tetragonal IrMoNiZn (I-4m2, No. 119) / SevenNet-l3i5 (machine-learned potential) (remark: without LO-TO splitting) / ω_max(Γ) 184 1/cm
tetragonal CaGe₂NiRh (I-4m2, No. 119) / SevenNet-l3i5 (machine-learned potential) (remark: without LO-TO splitting) / ω_max(Γ) 246 1/cm
In2Ga2S3Se (R3m), -1% biaxial strain in the (0001) plane / HSE06+D3(BJ) (remark: without LO-TO splitting) / ω_max(Γ) 342 1/cm
triclinic HTeTl (P-1, No. 2), +1.6% biaxial (100) strain at constant perpendicular cell length / r2SCAN+rVV10 (remark: without LO-TO splitting) / ω_max(Γ) 4344 1/cm
CsOsF6 (R-3m) / SOGGA (remark: without LO-TO splitting) / ω_max(Γ) 664 1/cm
InGaPAs (R3m) / r2SCAN (remark: without LO-TO splitting) / ω_max(Γ) 358 1/cm
orthorhombic AgPdTi₄ (Cmmm, No. 65) / PBEsol (remark: without LO-TO splitting) / ω_max(Γ) 305 1/cm
monoclinic AgBS₂ (C2/c, No. 15), under biaxial strain of -3% in the (001) plane / LDA (remark: without LO-TO splitting) / ω_max(Γ) 826 1/cm
tetragonal Au₄Hf (I4/m, No. 87), uniaxial strain ε = +0.5% along [001] / r2SCAN (remark: without LO-TO splitting) / ω_max(Γ) 137 1/cm
triclinic GaInO₈Sb₂ (P-1, No. 2) / PBEsol (remark: without LO-TO splitting) / ω_max(Γ) 753 1/cm
rhombohedral CdSTe₃Zn₃ (R3m, No. 160) / PET-MAD-S 1.6 (machine-learned potential) (remark: without LO-TO splitting) / ω_max(Γ) 257 1/cm
VS2 (Pa-3) / PBEsol (remark: without LO-TO splitting) / ω_max(Γ) 301 1/cm; vs measured: VS2 (P-3m1): highest zone-centre phonon 390 cm⁻¹ (powder, 5 K, far-infrared absorption in a CsI pellet)
L12 FePd3 (Pm-3m), +1.5% biaxial strain in the (110) plane / HSE06 (remark: without LO-TO splitting) / ω_max(Γ) 224 1/cm
tetragonal In₂SSn (I-42d, No. 122), +1.5% biaxial (001) strain at constant perpendicular cell length / PET-OMat-S (machine-learned potential) (remark: without LO-TO splitting) / ω_max(Γ) 197 1/cm
tetragonal As₃CuHf₂ (P-4m2, No. 115) / PBEsol (remark: without LO-TO splitting) / ω_max(Γ) 223 1/cm
tetragonal CrIrTa₂ (P4/mmm, No. 123) / HISS (remark: without LO-TO splitting) / ω_max(Γ) 310 1/cm
monoclinic C₃NScSn₃ (Pm, No. 6), lattice parameters set to GaSn₃C₃N values / SevenNet-0 (machine-learned potential) (remark: without LO-TO splitting) / ω_max(Γ) 731 1/cm
tetragonal AlCuPt₂ (P4/mmm, No. 123) / optB88-vdW (remark: without LO-TO splitting) / ω_max(Γ) 263 1/cm
orthorhombic P₂W, under biaxial strain of -2% in the (100) plane / MACE-MPA-0 (machine-learned potential) (remark: without LO-TO splitting) / ω_max(Γ) 450 1/cm; vs measured: unstrained P2W (Cmc21): highest zone-centre phonon 550 cm⁻¹ (single crystal, Raman scattering)
Sn2Ge4SiC (Fmm2) / GFN1-xTB (tight binding) (remark: without LO-TO splitting) / ω_max(Γ) 505 1/cm
tetragonal Cu₂PtTi (P4/mmm, No. 123), lattice parameters set to HfPtCu₂ values / HSE06 (remark: without LO-TO splitting) / ω_max(Γ) 224 1/cm
cubic AuGaTi (F-43m, No. 216) / MACE-MPA-0 (machine-learned potential) (remark: without LO-TO splitting) / ω_max(Γ) 174 1/cm
BeCaSSe (P3m1) / PBEsol (remark: without LO-TO splitting) / ω_max(Γ) 512 1/cm
trigonal Ge₅S₂Se₆Te₂ (P3m1, No. 156) / r2SCAN+rVV10 (remark: without LO-TO splitting) / ω_max(Γ) 357 1/cm
orthorhombic Pb₃SSe₂SnTe (Pmm2, No. 25) / optB88-vdW (remark: without LO-TO splitting) / ω_max(Γ) 168 1/cm
Pt7Ni2 (P-31m), +1.6% biaxial strain in the (11-20) plane / SevenNet-0 (machine-learned potential) (remark: without LO-TO splitting) / ω_max(Γ) 191 1/cm
CsKLi2Te2 (P4mm) / PET-OMat-S (machine-learned potential) (remark: without LO-TO splitting) / ω_max(Γ) 309 1/cm
hexagonal Ni₆P₄Zr (P-6m2, No. 187) / PBEsol (remark: without LO-TO splitting) / ω_max(Γ) 419 1/cm
Mn2RhIn (F-43m) / HSE06 (remark: not the ground state; without LO-TO splitting) / ω_max(Γ) 228 1/cm
ZnHfBi (P4/nmm) / r2SCAN (remark: without LO-TO splitting) / ω_max(Γ) 175 1/cm
monoclinic CaCl₄Na₂ (C2/m, No. 12) / HSE06 (remark: without LO-TO splitting) / ω_max(Γ) 258 1/cm
monoclinic S₂Sn₅Te₃ (C2/m, No. 12), lattice parameters set to Ge₅S₂Te₃ values / r2SCAN (remark: without LO-TO splitting) / ω_max(Γ) 226 1/cm